DFT results

With r2SCAN+D4, we obtain for CsV3Se3 in P21/m, #11 (remark: the magnetic order is undecided) a largest local moment of 1.68 μB, a μ_0M_s of 0.15 T, an abs(P(EF)) of 26 % and an energetic preference for ferromagnetism over the lowest-lying alternative ordering of -223 meV per magnetic atom.
With r²SCAN, we obtain for VCrMn4Ge2C2 in Amm2 (remark: the magnetic order is undecided) a largest local moment of 2.70 μB, a μ_0M_s of 1.28 T, an abs(P(EF)) of 35 % and an energetic preference for ferromagnetism over the lowest-lying alternative ordering of 2 meV per magnetic atom.
With r²SCAN, we obtain for Ba2NiAs2 in C2/m a largest local moment of 0.88 μB, a μ_0M_s of 0.00 T, an abs(P(EF)) of 0.00 % and an energetic preference for ferromagnetism over the lowest-lying alternative ordering of -32 meV per magnetic atom.
Experimentally, NaMnO2 (C2/m) has an ordered moment of 2.92 μB (for Mn, neutron powder diffraction). With r2SCAN+U, we obtain for alpha-NaMnO2 in C2/m a largest local moment of 3.32 μB, a μ_0M_s of 0.00 T and an energetic preference for ferromagnetism over the lowest-lying alternative ordering of -48 meV per magnetic atom.
Calculations on Fe21Ti9O40 in P1, #1 with r2SCAN+U yield a largest local moment of 3.92 μB, a μ_0M_s of 1.14 T and an energetic preference for ferromagnetism over the lowest-lying alternative ordering of -24 meV per magnetic atom.
Calculations on MgMnFeS3 in P4/nmm, #129 with r2SCAN+rVV10 yield a largest local moment of 4.17 μB, a μ_0M_s of 0.00 T, an abs(P(EF)) of 0.00 % and an energetic preference for ferromagnetism over the lowest-lying alternative ordering of -115 meV per magnetic atom.
Calculations on ScOsO4 in P21/c, #14 with r²SCAN yield a largest local moment of 1.14 μB, a μ_0M_s of 0.00 T and an energetic preference for ferromagnetism over the lowest-lying alternative ordering of -267 meV per magnetic atom.
When LaCrO3 (Pnma) is measured, the ordered moment is 2.45 μB (for Cr, 4.2 K). Calculations on LaCrO3 (lanthanum chromium oxide) in Imma, #74 with r2SCAN+U yield a largest local moment of 2.36 μB, a μ_0M_s of 0.00 T and an energetic preference for ferromagnetism over the lowest-lying alternative ordering of -68 meV per magnetic atom.
With r²SCAN, we obtain for Fe5OsAl2 in P-4m2, #115 a largest local moment of 2.75 μB, a μ_0M_s of 1.49 T, an abs(P(EF)) of 35 % and an energetic preference for ferromagnetism over the lowest-lying alternative ordering of 41 meV per magnetic atom.
With r²SCAN, we obtain for CaCoCrWSe6 in P-1, #2 (remark: the magnetic order is undecided) a largest local moment of 2.83 μB, a μ_0M_s of 0.05 T, an abs(P(EF)) of 26 % and an energetic preference for ferromagnetism over the lowest-lying alternative ordering of -9 meV per magnetic atom.
Calculations on BiCuVO6 in P-1 with r2SCAN+rVV10 yield a largest local moment of 0.66 μB, a μ_0M_s of 0.00 T and an energetic preference for ferromagnetism over the lowest-lying alternative ordering of -1 meV per magnetic atom.
Calculations on V2SiSe5 in P-1, #2 with r2SCAN+rVV10 (remark: the magnetic order is undecided) yield a largest local moment of 2.09 μB, a μ_0M_s of 0.25 T, an abs(P(EF)) of 100 % and an energetic preference for ferromagnetism over the lowest-lying alternative ordering of 0.0 meV per magnetic atom.